We ran PBE0 on Zn2SSe (space group P3m1, #156) (-3% biaxial strain in the (0001) plane) and found that its calculated band gap E_g is 2.95 eV.
When Hf2ZrTiO8 (space group P-42m) (+1.5% biaxial strain in the (001) plane, other dimensions held) is calculated with GLLB-SC, the calculated direct gap E_g,dir is 5.792 eV.
When NaAgB2C2 (space group P-3m1, #164) is calculated with LDA, the density of states within about 0.2 eV of the Fermi energy is 0.135 states/eV per atom.
We ran MACE-MPA-0 (machine-learned potential) on Ti2NbAl9 (space group C2/m) and found that its frequency of the lowest Γ-point optical mode (negative values denote imaginary frequencies) is 142.9 cm-1.
We ran PBEsol on Heusler MoCo2Si (space group Fm-3m) and found that its average volume per atom is 11.9 Å^3/atom.
We ran PBE+U on K2PdNi3O6 (space group C2/m, #12) and found that its E_form is -1.19 eV atom⁻¹.
We ran PBEsol on Ga4PAsSb2 (space group P3m1, #156) and found that its elastic stiffness c44 is 28.60 GPa, its Hill-averaged Poisson ratio is 0.261, its Vickers hardness (empirical model) is 5.172 GPa, its isotropic aggregate V_P is 4.500 km s⁻¹, its v_t (polycrystal) is 2.557 km s⁻¹ and its Θ_D (elastic) is 289.9 K.
When chromium(II) fluoride (space group P2_1/c, #14) (+0.75% uniaxial strain along [100]) is calculated with LAK, the conduction-band effective mass is 2.54 m0.
When strontium aluminum niobate (space group P4/mmm, #123) is calculated with PBEsol, the E_form is -3.09 eV atom⁻¹.
When TiNbS4 (space group I41/a) is calculated with PBEsol, the calculated band gap E_g is 0.00 eV.
We ran SevenNet-l3i5+D3(BJ) (machine-learned potential) on SrCdAsI (space group Pmm2, #25) (remark: doubtful: it relaxed to a cell whose proportions differ from the given one's by over 8%) and found that its E_form is -0.76 eV atom⁻¹.
When Cd3Ga2O6 (space group R3m, #160) is calculated with PBEsol, the average volume per atom is 13.2 Å^3/atom.
We ran LDA on boron nitride (space group P6_3/mmc, #194) (+0.5% biaxial strain in the (0001) plane) (remark: doubtful) and found that its direction-averaged hole mass m_h (harmonic mean) is 1.105 m0.
When GeCSi6 (space group R3, #146) (-3% biaxial strain in the (0001) plane, other dimensions held) is calculated with PBEsol, the density of states within about 0.2 eV of the Fermi energy is 0.154 states/eV per atom.
When Sc4Ru2InAl (space group Pmmm, #47) is calculated with PW91, the density of states within about 0.2 eV of the Fermi energy is 0.371 states/eV per atom.
When rock-salt NaCl (space group Fm-3m) is calculated with LAK, the E_form is -2.18 eV atom⁻¹. Measurements on NaCl (Fm-3m) find a formation enthalpy of -411 kJ/mol (298 K, thermochemical table).
When wurtzite cadmium sulfide (space group P6_3mc, #186) (+1% biaxial strain in the (10-10) plane) is calculated with vdW-DF-cx (remark: without LO-TO splitting), the maximum zone-center phonon frequency (no LO-TO splitting) is 291 cm-1. As measured, CdS (F-43m) has a highest zone-centre phonon of 246 cm⁻¹ (film, 4.1 nm, 100 K, in situ resonant Raman).
We ran PBE+D3(BJ) on RbLiF2 (space group C2/c, #15) and found that its calculated direct gap E_g,dir is 6.542 eV.
We ran LDA on In5AlBi6 (space group P-4m2, #115) and found that its frequency of the lowest Γ-point optical mode (negative values denote imaginary frequencies) is 20.13 cm-1.
When ScGa2AlN4 (space group P3m1, #156) (at 16 GPa) is calculated with HSE06, the calculated band gap E_g is 4.17 eV.
When SrNi5 (space group P6/mmm, #191) is calculated with r2SCAN+rVV10, the net magnetization is 0.42 μB/atom.
We ran PBE on rubidium chloride (space group Fm-3m, #225) (on the lattice of CsCl) and found that its calculated direct gap E_g,dir is 4.458 eV. In experiments on unstrained RbCl (rocksalt, Fm-3m), the band gap is 8.2 eV (80 K, direct, Γ15(3/2)-Γ1 interband threshold, optical absorption).
When CaMgF4 (space group Pmn2_1, #31) is calculated with PET-MAD-S 1.6+D3(BJ) (machine-learned potential), the E_form is -3.98 eV atom⁻¹.
When gallium bismuthide (space group P4/mmm, #123) (on the lattice of GaSb) is calculated with SCAN, the density of states within about 0.2 eV of the Fermi energy is 0.397 states/eV per atom and the mean Fermi velocity ⟨v_F⟩ is 12.31 10⁵ m/s.
When B2Al3AsSb4 (space group Imm2, #44) is calculated with MACE-MPA-0 (machine-learned potential), the Θ_D (elastic) is 258.4 K.
When LaScAl2O6 (space group R3) is calculated with GW (G₀W₀@PBE), the calculated direct gap E_g,dir is 7.097 eV.
We ran MACE-MPA-0 (machine-learned potential) on CrNiSe2 (space group P-3m1, #164) and found that its E_form is -0.28 eV atom⁻¹.
When Li4AsCl (space group R-3m, #166) is calculated with PBEsol, the conduction-band effective mass is 0.21 m0.
We ran PBE on tantalum (space group Im-3m, #229) and found that its incompressibility is 204 GPa. Experimentally, it has a bulk modulus of 200 GPa (bcc).
We ran r2SCAN+rVV10 on tin selenide (space group P4/nmm, #129) and found that its calculated band gap E_g is 0.25 eV. Measurements on SnSe (orthorhombic layered (GeS type), Pnma) find a band gap of 0.8 eV (single crystal, 300 K, optical reflectance).
We ran PBE on HZO (space group P2_1/m, #11) (-1.5% biaxial strain in the (010) plane, other dimensions held) (remark: doubtful: the differences between the cells may be largely numerical noise or rounding) and found that its conduction-band effective mass is 0.86 m0.
We ran PBE+D3 on PrBiTe2Cl2 (space group P4mm, #99) (+1% uniaxial strain along [110], other dimensions held) and found that its net magnetization is 0.33 μB/atom.